DFT results

Cs2AgSbCl6 double perovskite in Fm-3m by HSE -> calculated band gap 2.15 eV
Lu2SnTe4 in C2/c by r2SCAN+rVV10 -> calculated band gap 1.18 eV
NaPr<sub>2</sub>OsO<sub>6</sub> in P2<sub>1</sub>/c, no. 14 by r²SCAN (remark: 4f levels left out) -> calculated band gap 1.50 eV
CrMoF6 in R-3 by r2SCAN+U -> calculated band gap 3.07 eV
NaLaS<sub>2</sub> in R3m, no. 160 by HSE -> calculated band gap 3.38 eV
LiB<sub>3</sub>O<sub>5</sub> in Amm2, no. 38 by r2SCANh -> calculated band gap 3.98 eV [measured: LiB3O5 (Pna21): band gap 7.78 eV (298 K, direct)]
Na<sub>6</sub>CdSn<sub>2</sub> in P-62m, no. 189 by r²SCAN -> calculated band gap 0.00 eV
Ca<sub>3</sub>CdS<sub>4</sub> in Pm-3m, no. 221 by HSE -> calculated band gap 1.18 eV
K<sub>2</sub>Mg(CO<sub>3</sub>)<sub>2</sub> in R-3m, no. 166 by PBE0 -> calculated band gap 7.02 eV
Rb2Zn(SeO3)2 in R-3m by HSE -> calculated band gap 6.02 eV
RaFe4S7 in P1 by r²SCAN -> calculated band gap 0.88 eV
CuScS2 in R-3m by HSE -> calculated band gap 2.28 eV [measured: CuScS2 (P3m1): band gap 2.05 eV (powder, diffuse reflection spectroscopy)]
KAuO<sub>2</sub> in Cmcm, no. 63 by GGA-PBE -> calculated band gap 1.47 eV
CaTiF<sub>6</sub> in Fm-3m, no. 225 by PBE0 -> calculated band gap 7.93 eV
Cs5S2Cl in Pna21 by HSE -> calculated band gap 2.79 eV
Pt3Au in Pm-3m by r2SCAN+rVV10 -> calculated band gap 0.00 eV
Ba<sub>3</sub>GaSb<sub>3</sub> in Pnma, no. 62 by HSE -> calculated band gap 0.83 eV
BaCu<sub>2</sub>TiSe<sub>4</sub> in Pbcm, no. 57 by HSEsol -> calculated band gap 2.05 eV
Pb<sub>2</sub>HfZrO<sub>6</sub> in Cm, no. 8 by HSE -> calculated band gap 3.68 eV
BaBeSiO<sub>4</sub> in Cm, no. 8 by r²SCAN -> calculated band gap 5.21 eV
BPO4 in Cc by r²SCAN -> calculated band gap 7.89 eV
LiFeSe<sub>2</sub> in I-42d, no. 122 by HSE -> calculated band gap 2.19 eV
ScFe<sub>4</sub>Si<sub>2</sub> in Pnnm, no. 58 by r²SCAN -> calculated band gap 0.00 eV
Ba<sub>3</sub>Cr<sub>2</sub>WO<sub>9</sub> in R-3m, no. 166 by r2SCAN+U+rVV10 -> calculated band gap 1.91 eV
PrAlO<sub>3</sub> in R-3c, no. 167 by HSE (remark: 4f levels left out) -> calculated band gap 5.59 eV
Li<sub>10</sub>Ag<sub>2</sub>O<sub>7</sub> in I-4m2, no. 119 by r²SCAN -> calculated band gap 0.00 eV
LiFe<sub>4</sub>S<sub>5</sub> in P2/c, no. 13 by r²SCAN -> calculated band gap 0.91 eV
MgBe<sub>4</sub>SiP<sub>2</sub> in R-3m, no. 166 by HSE -> calculated band gap 0.43 eV
CaMnIrO<sub>6</sub> in Fdd2, no. 43 by r²SCAN -> calculated band gap 0.86 eV
Li<sub>2</sub>NiH<sub>4</sub> in I4/mmm, no. 139 by r²SCAN -> calculated band gap 0.76 eV
Bi<sub>2</sub>HgSe<sub>4</sub> in C2/m, no. 12 by HSE -> calculated band gap 1.23 eV
W<sub>2</sub>FeCoSi<sub>2</sub> in Ama2, no. 40, without spin polarization by r²SCAN -> calculated band gap 0.00 eV